Simulation summary

Within vdW-DF-cx, CaPtAl (space group P-62m) is found to have a mean atomic volume of 19.4 Å³ per atom. Experimentally, CaPtAl (Pnma) has a volume of 19.82 Å³/atom (293 K, diffraction).

Within HSE03, SrMg2PtPb (space group Fmm2) is found to have a mean atomic volume of 25.5 Å³ per atom.

Within DFT-LDA, 3R-MoTe2 (space group R3m) (+1.5% biaxial strain in the (0001) plane) is found to have a mean atomic volume of 24.6 Å³ per atom. Measurements on unstrained MoTe2 (P63/mmc) find a volume of 24.96 Å³/atom (diffraction).

NbFe2 (space group I4/mmm) was studied in PET-OMat-S (machine-learned potential), where its mean atomic volume equals 13.7 Å³ per atom.

Within SevenNet-l3i5 (machine-learned potential), Ga4N3As (space group P3m1) (+1.5% isotropic strain within the (10-10) plane) is found to have a mean atomic volume of 13.9 Å³ per atom.

Within DFT (PBEsol), FrScS2 (space group P63/mmc) is found to have a mean atomic volume of 25.6 Å³ per atom.

SrAl (space group R-3m) was studied in DFT (PBEsol), where its mean atomic volume equals 35.7 Å³ per atom.

V4I5Br3 (space group Cm) was studied in MACE-MPA-0+D3(BJ) (machine-learned potential) (remark: not the ground state), where its mean atomic volume equals 30.9 Å³ per atom.

Ga2GeSe (space group I-42d) was studied in PET-MAD-S 1.6 (machine-learned potential), where its mean atomic volume equals 23.7 Å³ per atom.

TiAgSn (space group P63/mmc) was studied in DFT (PBEsol), where its mean atomic volume equals 18.4 Å³ per atom.

Ca4Ni (space group Pm-3m) was studied in MACE-MPA-0 (machine-learned potential), where its mean atomic volume equals 35.2 Å³ per atom.

BaMgZnAl (space group F-43m) (at 1.5 GPa) was studied in HSE06 hybrid DFT, where its mean atomic volume equals 25.2 Å³ per atom.

Within MACE-MPA-0 (machine-learned potential), InAuSn (space group I4/mmm) is found to have a mean atomic volume of 24.2 Å³ per atom.

LiLaScCd (space group F-43m) was studied in DFT (PBEsol), where its mean atomic volume equals 24.9 Å³ per atom.

Within MACE-MPA-0 (machine-learned potential), HfWO4 (space group I41md) is found to have a mean atomic volume of 12.6 Å³ per atom.

ScPtAs (space group F-43m) was studied in HSE06 hybrid DFT, where its mean atomic volume equals 19.0 Å³ per atom.

Within DFT (PBEsol), ZnO (space group F-43m) is found to have a mean atomic volume of 11.8 Å³ per atom. Experimentally, ZnO (P63mc) has a volume of 11.90 Å³/atom (298 K, diffraction).

Sc2H2IBr3 (space group P3m1) was studied in optB88-vdW, where its mean atomic volume equals 20.6 Å³ per atom.

silver aluminum selenide (space group P3m1) (uniaxial strain ε = -1.5% along [1-100]) was studied in CHGNet 0.3.0 (machine-learned potential), where its mean atomic volume equals 22.0 Å³ per atom. Experiment gives unstrained AgAlSe2 (I-42d) a volume of 23.83 Å³/atom (diffraction).

Within MACE-MPA-0 (machine-learned potential), Cr3WCu4Al4 (space group I4mm) is found to have a mean atomic volume of 13.1 Å³ per atom.

Within HSE06 hybrid DFT, Ca2LaInN (space group P4/mmm) is found to have a mean atomic volume of 25.3 Å³ per atom.

TaNb2Au6 (space group R-3m) was studied in DFT (PBEsol), where its mean atomic volume equals 16.8 Å³ per atom.

Within MEAM (force field), Si3C (space group P-3m1) (uniaxial strain ε = +2% along [11-20]) is found to have a mean atomic volume of 15.3 Å³ per atom.

Within r2SCAN+SOC, Ga3BP3Sb (space group Amm2) is found to have a mean atomic volume of 19.7 Å³ per atom.